rock-salt hafnium carbide / LDA (remark: without LO-TO splitting) / highest optical phonon frequency at Γ 460 cm^-1
MgCd5Se6 in P3m1 / PBE+D3(BJ) / calculated Eg 0.83 eV
TaRuRhCo in Pmmm, orthorhombic, +3% uniaxial strain along [010] / PBE / D(E) averaged from about 0.2 eV below to about 0.2 eV above EF 0.916 states/eV per atom / Fermi velocity averaged over the Fermi surface 3.741 10⁵ m/s / energy relative to the unstrained structure 9.026 meV/atom / uniaxial tensile stress (negative in compression) 6.889 GPa
Ba2ScTaO6 in P4/mmm, -2.4% biaxial strain in the (001) plane / PBEsol (remark: doubtful) / hole conductivity effective mass (directional harmonic mean) 1.595 m₀
Pb2ZrTiO6 in Pmm2 / PBE (remark: doubtful) / me* 1.17 m₀
KI (potassium iodide), two-dimensional structure / PBE / VBM depth below vacuum 5.83 eV
Pd2LiBi in Fm-3m / PBEsol / D(E) averaged from about 0.4 eV below to about 0.4 eV above EF 0.443 states/eV per atom
BaPt2S3 in P4_12_12, tetragonal, +0.8% biaxial strain in the (001) plane / PET-OMAD-S (machine-learned potential) / cell volume per atom 23.5 Å^3/atom [measured: unstrained BaPt2S3 (P41212): volume 23.55 Å³/atom (diffraction)]
VW in Cmmm, orthorhombic, -2% biaxial strain in the (001) plane / PBE / cell volume per atom 14.5 Å^3/atom
SrCl2 (strontium chloride) in Pnnm, orthorhombic / WC / cell volume per atom 32.7 Å^3/atom [measured: SrCl2 (Fm-3m): volume 28.23 Å³/atom (diffraction)]
ordered ZnGa0.5Al1.5O4 in Cm, monoclinic, +0.75% biaxial strain in the (001) plane / PBE (remark: doubtful) / hole conductivity effective mass (directional harmonic mean) 1.484 m₀
cubic Laves phase YIr2, -1.5% biaxial strain in the (001) plane, other dimensions held / r2SCAN / D(E) averaged from about 0.2 eV below to about 0.2 eV above EF 0.541 states/eV per atom / energy relative to the unstrained structure 12.45 meV/atom / average in-plane stress (σxx + σyy)/2 (tensile > 0) -7.723 GPa